First-principles data

Calculations on a 2D form of rhombohedral BN (number of layers: 2) with r2SCAN+rVV10 yield a cleaving energy of 0.40 J m⁻².
Calculations on the (100) surface plane of AsCoMn in No. 25 (8.8 Å thick) with LDA yield a workfunction of 4.20 eV.
Calculations on Cd3SeTe2 in No. 44 with LDA (remark: doubtful: it includes the strain energy of another functional's geometry) yield an E_f of -0.39 eV/atom.
Calculations on cubic Mg2Sn with revPBE yield a density of states within about 0.2 eV of the Fermi energy of 0.102 states/eV per atom.
With GGA-PBEsol, we obtain for an Al-for-Ge substitution (site 1 of 7) in C4Ge7Sn in No. 8 (on 1 of 21 sublattice sites) a substitution energy E_sub of -1.04 eV.
With r²SCAN, we obtain for a film, in (001) orientation, of Si (ca. 10 Å thick) a workfunction of 4.34 eV.
With LDA, we obtain for a neutral Ta vacancy in CHfNTa in No. 160 (periodic cell with 28 atoms) an average outward breathing displacement of the defect's nearest neighbours of 0.078 Å and a maximum host-atom displacement of 0.125 Å.
Calculations on the (010) surface plane of CaF4Zn in No. 65 (7.1 Å thick) with PBE0@PBE yield a calculated band gap E_g of 8.10 eV.
With r²SCAN, we obtain for α-PtTi a density of states within about 0.4 eV of the Fermi energy of 0.893 states/eV per atom.
Calculations on the (010) surface plane of O5Ta2 in No. 65 (12.9 Å thick) with PBE0@PBE yield an ionization potential of 7.18 eV.
Calculations on tetragonal NiZn with WC yield a density of states within about 0.4 eV of the Fermi energy of 0.359 states/eV per atom.
As measured, Al0.75Ga0.25N (alloy, wurtzite, P63mc) has a band gap of 5.25 eV (film, 300 K, deep-UV photoluminescence). With r²SCAN, we obtain for Al3GaN4 in No. 8 a calculated band gap E_g of 4.00 eV.
With r²SCAN, we obtain for the (110) surface plane of α-CuInSe2 (8.2 Å thick) (remark: doubtful: it includes the strain energy of another functional's geometry) a specific surface energy of 0.42 J m⁻².
Calculations on the (111) surface plane of Co3Mo in No. 221 (8.2 Å thick) with GGA-PBE yield a density of states within about 0.2 eV of the Fermi energy of 1.143 states/eV per atom, an electron spin polarization in an energy window around E_F of -33.28 % and a maximum local spin moment of 0.607 μB.
Calculations on the (110) surface of L10 FePt in P4/mmm (11.4 Å film) with LDA (VWN) yield a net spin moment of 1.64 μ_B/atom.
With r2SCAN+SOC, we obtain for the (11-20) surface plane of CdSeSnTe in No. 160 (4.3 Å thick) (remark: doubtful: it includes the strain energy of another functional's geometry) a specific surface energy of 0.12 J m⁻².
With PBE0, we obtain for AlInGaPSb2 in C2221 a calculated band gap E_g of 1.58 eV.
Calculations on La3YSc4O12 in Pm with LDA (remark: doubtful: it includes the strain energy of another functional's geometry) yield an alloy formation enthalpy from the Pnma parent compounds LaScO3 and YScO3 of 9.471 meV atom⁻¹.
Calculations on Al3InN4 in No. 215 with PBE+D2 yield a mean atomic volume of 11.7 A^3/atom.
Calculations on a neutral Ti vacancy in AlB2-type B2Ti (24-atom supercell, Ti-rich conditions) with GGA-PBEsol yield a formation enthalpy of 5.94 eV.
With r²SCAN, we obtain for a neutral Si vacancy (next to 3 Ni, 1 Pt and 5 Ti) in NiPtSi2Ti2 in No. 31 (periodic cell with 24 atoms) a density of states within about 0.4 eV of the Fermi energy of 0.602 states/eV per atom.
With Stillinger-Weber (force field), we obtain for S2SeTeZn4 in No. 111 a shear sound speed (polycrystalline) of 2.677 km s⁻¹ and a θ_D from elastic constants of 314.2 K.
With LDA, we obtain for S2Se4Sn3 in No. 8 an electron effective mass m* of 0.28 mₑ.
With GGA-PBE, we obtain for the (110) surface plane of FeNiSnZn in No. 99 (8.6 Å thick) a density of states within about 0.2 eV of the Fermi energy of 0.559 states/eV per atom, an electron spin polarization in an energy window around E_F of -23.50 % and a maximum local spin moment of 2.677 μB.